Simulation summary

| Crystal | Space group | System | Method | Remark | Result | experimental value |
|---|---|---|---|---|---|---|
| HfN2Nb | P-6m2, No. 187 | on the lattice of HfZrN2 | SCAN | - | density of states within about 0.2 eV of the Fermi level 0.466 states/eV per atom | - |
| Li11Gd2Pb5 | P-3m1 | - | PBE+U | - | lattice constant a 4.989 Å; lattice constant c 18.41 Å | - |
| ordered Sn0.1Si0.9 | I-4m2, No. 119 | +0.5% uniaxial strain along [001] | PBEsol | - | mean transverse strain -0.143 % | - |
| MgO | - | at 6 GPa | PBEsol | - | theoretical smallest direct gap 5.021 eV | MgO (rock-salt, Fm-3m) at ambient pressure: band gap = 7.8 eV (approximate) |
| blue gold (AuIn2) | - | - | LDA | - | density of states within about 0.2 eV of the Fermi level 0.337 states/eV per atom; mean Fermi velocity 11.80 10⁵ m/s; shear modulus (Hill average) 23.15 GPa; Young's modulus (Hill average) 63.78 GPa; elastic constant C11 112.7 GPa; elastic constant C12 73.67 GPa | - |
| ScFe2Ge2 | Pbcm | - | PBE | - | magnetic moment 0.00 μB/atom | - |
| Sb2Te3 | R-3m, No. 166 | at 2 GPa | PBE+D3(BJ) | - | volume 30.2 Å³/atom | Sb2Te3 (R-3m) at ambient pressure: volume = 31.24 Å³/atom (diffraction) |
| RuIr | Pm-3m | - | LDA | doubtful | formation energy 0.67 eV/atom | - |
| ordered PbSe0.125Te0.875 | C2/m, No. 12 | -0.8% uniaxial strain along [010] | LDA | - | volume 31.3 Å³/atom | - |
| beta-N4Si3 | - | started as P63 | PET-OMat-S+D3(BJ) (machine-learned potential) | - | formation energy -1.28 eV/atom | formation enthalpy = -828 kJ/mol (powder, 298.15 K, fluorine combustion calorimetry) |
| Bi2CaZr | R-3m, No. 166 | - | TPSS | - | volume 29.9 Å³/atom | - |
| MoNbS4 | - | 2D sheet, -2% biaxial strain in its plane | GFN1-xTB (tight binding) | - | density of states within about 0.2 eV of the Fermi level 0.746 states/eV per atom; energy relative to the unstrained cell 7.061 meV/atom; mean in-plane stress, positive in tension -2.032 N/m | - |
| IrPt3Si4 | Pm, No. 6 | - | PET-OMat-S (machine-learned potential) | - | lowest optical phonon at the zone centre (negative if imaginary) 27.70 cm⁻¹ | - |
| B2In2N3P | Cm, No. 8 | - | PET-MAD-S 1.6 (machine-learned potential) | - | lowest optical phonon at the zone centre (negative if imaginary) -386.2 cm⁻¹ | - |
| Li2NbO6Ta | R3, No. 146 | - | MACE-MPA-0 (machine-learned potential) | - | formation energy -2.76 eV/atom | - |
| CO4Sn | I-4, No. 82 | +2.4% biaxial strain in the (001) plane | PBEsol | - | theoretical band gap 2.50 eV | - |
| GaAlN2 | R-3m | - | PET-MAD-S 1.6 (machine-learned potential) | - | formation energy -0.84 eV/atom | - |
| ordered Ga0.5Al0.5P | P-4m2, No. 115 | - | PBEsol | - | lowest optical phonon at the zone centre (negative if imaginary) 116.5 cm⁻¹; mean electronic relative permittivity 9.466 | - |
| F7LaMn | P21, No. 4 | - | r2SCAN | - | largest spin moment on one atom 2.800 μB | - |
| AlAs2Ga2P | P3m1, No. 156 | -2.4% uniaxial strain along [0001] | PBE0@PBE | - | theoretical smallest direct gap 2.115 eV | - |
| ordered Si0.5Ge0.25Sn0.25 | R3m, No. 160 | -1.5% biaxial strain in the (10-10) plane | GFN1-xTB (tight binding) | - | energy relative to the unstrained cell 4.673 meV/atom; mean in-plane stress, positive in tension -1.986 GPa | - |
| AsIn3PSb | Imm2, No. 44 | - | AM05 | - | volume 29.5 Å³/atom | - |
| CoMgO2 | Cm, No. 8 | - | PBE | - | largest spin moment on one atom 2.531 μB | - |
| Pb2HfSnO6 | I4mm | - | r2SCAN | - | formation energy -2.24 eV/atom | - |
| WV3SeTe7 | Pm | -1% biaxial strain in the (001) plane | r2SCAN+rVV10 | - | lattice constant a 6.283 Å; lattice constant b 3.417 Å; lattice constant c 13.36 Å; density 7.579 g/cm³; mean distance to the nearest neighbour 2.652 Å; shortest distance from Te to its first shell of neighbours 2.626 Å | - |
| ordered ZnSe0.5Te0.5 | P-4m2, No. 115 | +1% biaxial strain in the (100) plane | GW (G₀W₀@PBE) | - | theoretical band gap 1.69 eV | unstrained ZnSe0.5Te0.5 (alloy, F-43m): band gap = 2.3 eV |
| W2SSeTe2 | P3m1 | - | r2SCAN+rVV10 | - | theoretical smallest direct gap 1.166 eV | - |
| Sc3B4N7 | Cm | at 2 GPa | LDA | - | theoretical band gap 0.49 eV | - |
| Ru3RhCo2Al6 | Cm | -2.4% biaxial strain in the (001) plane | PBE | doubtful | density of states within about 0.4 eV of the Fermi level 0.463 states/eV per atom | - |
| CaGe2 | P6/mmm, No. 191 | - | LDA | - | density of states within about 0.2 eV of the Fermi level 0.381 states/eV per atom; mean Fermi velocity 7.827 10⁵ m/s | - |
| MoSi2-type AlAu2 | - | - | SevenNet-0 (machine-learned potential) | without LO-TO splitting | highest zone-center phonon 168 cm-1 | - |
| CuMnSb | I-4m2, No. 119 | -4.5% uniaxial strain along [100], other dimensions held | revTPSS | - | density of states within about 0.4 eV of the Fermi level 0.371 states/eV per atom; largest spin moment on one atom 3.806 μB | unstrained CuMnSb (cubic, F-43m): ordered moment = 3.9 μB (for Mn, 4.2 K) |